Compound	Space group	System	Theory	Remark	Result	experiment
Mg1 Pb1 Sn2 Te4	P2/m	-	DFT (r2SCAN)	-	wavenumber of the lowest-lying optical phonon at the Brillouin zone centre (negative if imaginary) 13.12 cm⁻¹	-
Li2 Nb1 O6 P1	R-3	-	DFT (r2SCAN)	-	volume 8.9 Å^3/atom	-
stannite-type copper zinc tin sulphide	-	uniaxial [100] strain of +1.5%	N12	-	wavenumber of the lowest-lying optical phonon at the Brillouin zone centre (negative if imaginary) 77.80 cm⁻¹	-
Cd3 Hg1 S1 Te3	P3m1	-	DFT (LDA)	-	volume 30.9 Å^3/atom	-
HfSn2O6	Cm	-	DFT (r2SCAN)	-	static dielectric constant κ 11.9	-
Ag1 Cu4 Nb1	F-43m	-	SevenNet-0 (machine-learned potential)	-	GH 45.11 GPa; Young's modulus E in the Hill approximation 122.9 GPa; elastic modulus C11 194.6 GPa; elastic modulus C12 125.8 GPa; elastic modulus C44 54.04 GPa; ν_VRH 0.362	-
Mg3 O4 Zn1	P3m1	biaxially strained by +0.75% in the (0001) plane	DFT (r2SCAN)	-	lattice parameter along the a axis 3.264 angstrom; length of lattice vector c 10.35 angstrom; ρ_calc 3.520 g/cm^3; mean nearest-neighbor separation 1.975 angstrom; minimum distance from O to its nearest neighbors 1.970 angstrom; longest O–neighbour distance in the first coordination sphere 1.990 angstrom	-
As4 Ge1 Hg2 Si1	I-4	-	optB88-vdW	-	formation energy per atom -0.08 eV/atom	-
Cd1 K1 Na1 O2	C2/m	same cell size and shape as RbNaCdO2	B3LYP	-	theoretical E_gap 2.59 eV	-
Al2 O1 S7 W2	Imm2	-	DFT-PBEsol	-	volume 17.4 Å^3/atom	-
Hg1 S1 Sb4 Sc4	R3m	-	mBEEF	-	formation energy per atom -0.54 eV/atom	-
Se5 Si1 Sr2	Cm	-	DFT-PBEsol	-	me* 0.79 m₀	-
Ge1 N3 Sr3	R-3	-	PET-MAD-S 1.6 (machine-learned potential)	-	volume 18.9 Å^3/atom	-
Pb3GeSSe3	Cm	-	RS-DDH+SOC	-	theoretical lowest direct bandgap 0.606 eV	-
B1 Co1 Pt1 Y2	P4/mmm	biaxially strained by +1.5% in the (110) plane	DFT (r2SCAN)	-	lattice parameter along the a axis 5.026 angstrom; length of lattice vector c 3.706 angstrom; ρ_calc 7.855 g/cm^3; mean nearest-neighbor separation 2.371 angstrom; minimum distance from Pt to its nearest neighbors 3.122 angstrom; longest Pt–neighbour distance in the first coordination sphere 3.122 angstrom	-
Ga2Se3	R-3c	-	DFT (LDA)	-	volume 20.8 Å^3/atom	Ga2Se3 (Cc): volume = 24.56 Å³/atom (diffraction)
Pt3 S2 Sn2	R-3m	-	hybrid DFT (HSE06)	-	theoretical E_gap 0.00 eV	-
Au1 In2 Pd1	Fm-3m	-	DFT (LDA)	-	volume 17.7 Å^3/atom	-
Cu2In	Cmcm	-	DFT (LDA)	-	formation energy per atom 0.01 eV/atom	Cu2In (η, P63/mmc): formation enthalpy = -24 kJ/mol, or -0.0829 eV/atom
SnC	P3m1	-	DFT-PBEsol	doubtful	static dielectric constant κ 13.9	-
B3P2Sb	P3m1	-1% biaxial strain in the (0001) plane	DFT (r2SCAN)	-	volume 13.5 Å^3/atom	-
O7 Sc2 Sr3	I4/mmm	-	DFT (r2SCAN)	-	N(E) within ~0.4 eV of EF 0.904 states/eV per atom	-
In4NP3	R3m	-	DFT (r2SCAN)	without LO-TO splitting	top zone-centre optical mode 505 cm⁻¹	-
Cs2TlPO4	Imm2	-	DFT-PBEsol	-	volume 20.9 Å^3/atom	-
Ca2 O3 Sr1	P-3m1	-	DFT (LDA)	-	formation energy per atom -3.46 eV/atom	-
Br1 Cl1 Cu1 Li4 N1	Imm2	biaxially strained by +1% in the (010) plane	WC	-	strain-induced change in total energy 1.140 meV per atom; average of the two in-plane principal stresses (tension taken as positive) 1.101 GPa	-
Ba1 K4 Se2 Sn1 Te2	Pm	-	DFT (r2SCAN)	-	wavenumber of the lowest-lying optical phonon at the Brillouin zone centre (negative if imaginary) 31.88 cm⁻¹; average high-frequency dielectric constant 4.212; static refractive index n(0) averaged over directions 2.052	-
potassium hexafluoroosmate(V)	R-3	-	DFT (r2SCAN)	-	wavenumber of the lowest-lying optical phonon at the Brillouin zone centre (negative if imaginary) 80.30 cm⁻¹	-
silver tetrachloroaurate	C2/c	biaxially strained by +1% in the (001) plane	HSE06+D3(BJ)	-	wavenumber of the lowest-lying optical phonon at the Brillouin zone centre (negative if imaginary) 26.84 cm⁻¹	-
trifluorosilane	Cmc21	at 6 GPa	HSE06+D3	without LO-TO splitting	top zone-centre optical mode 2469 cm⁻¹	-
Mg3N2	P63/mmc	+1% biaxial strain in the (0001) plane	SCAN+rVV10	-	volume 12.5 Å^3/atom	-
Fe1 In1 Rh2	P4/mmm	-	hybrid DFT (HSE06)	without LO-TO splitting	top zone-centre optical mode 259 cm⁻¹	-